According to r²SCAN, V2AlC MAX phase in P63/mmc (+2.4% uniaxial strain along [11-20]) has a volume of 12.0 Å³ per atom.
At the SevenNet-0 (machine-learned potential) level, NiAs-type TiS (+1.5% uniaxial strain along [11-20]) shows a volume of 15.0 Å³ per atom. Measurements on unstrained TiS (P63/mmc) find a volume of 15.18 Å³/atom (diffraction).
According to PBE, MoNiSi in F-43m has a volume of 14.7 Å³ per atom.
According to PET-MAD-S 1.6 (machine-learned potential), antifluorite Li2Te in Fm-3m (+2.25% uniaxial strain along [001]) has a volume of 23.1 Å³ per atom. Experiment gives unstrained Li2Te (Fm-3m) a volume of 22.93 Å³/atom (diffraction).
At the optB88-vdW level, rocksalt HfB in Fm-3m, cubic shows a volume of 14.1 Å³ per atom.
According to SevenNet-l3i5+D3(BJ) (machine-learned potential), monoclinic In5Ga3Te3Se5 in Cm, monoclinic has a volume of 30.1 Å³ per atom.
At the PBE+D3(BJ) level, pyrite-type PdS2 in Pa-3 shows a volume of 17.0 Å³ per atom. Measurements on PdS2 (Pbca) find a volume of 18.99 Å³/atom (diffraction).
At the PET-MAD-S 1.6 (machine-learned potential) level, orthorhombic LaGaO3 in Imma, orthorhombic shows a volume of 11.8 Å³ per atom. In the lab, LaGaO3 (Pnma) shows a volume of 11.78 Å³/atom (diffraction).
According to LDA, monoclinic ZrGeSiS6 in P2, monoclinic (remark: doubtful: it relaxed to a cell whose proportions differ from the given one's by over 8%) has a volume of 30.0 Å³ per atom.
At the MACE-MPA-0 (machine-learned potential) level, monoclinic Ga4TeSeS2 in Cm, monoclinic shows a volume of 25.0 Å³ per atom.
According to MACE-MPA-0 (machine-learned potential), trigonal Ti4In2CN in P-3m1, trigonal (+1.5% uniaxial strain along [11-20]) has a volume of 15.0 Å³ per atom.
At the SevenNet-l3i5 (machine-learned potential) level, epsilon-Cu3Sn in Pmmn, orthorhombic (+1.2% biaxial strain in the (001) plane) shows a volume of 14.5 Å³ per atom. As measured, unstrained Cu3Sn (Pmmn) has a volume of 14.05 Å³/atom (diffraction).
According to PBE+D3(BJ), Se in Pmma (-1.5% biaxial strain in the (001) plane) has a volume of 22.4 Å³ per atom. Experimentally, unstrained Se (P21/c) has a volume of 29.81 Å³/atom (299 K, diffraction).
According to PET-OMat-S+D3(BJ) (machine-learned potential), KH2PO3S in Cm (+1% biaxial strain in the (100) plane) has a volume of 14.3 Å³ per atom. In experiments on unstrained KH2PO3S (Cm), the volume is 14.40 Å³/atom (293 K, diffraction).
At the MACE-MPA-0 (machine-learned potential) level, monoclinic CrVCN in Cm, monoclinic (remark: not the ground state) shows a volume of 8.6 Å³ per atom.
At the MACE-MPA-0 (machine-learned potential) level, cubic VOs2Al in Fm-3m, cubic shows a volume of 13.6 Å³ per atom.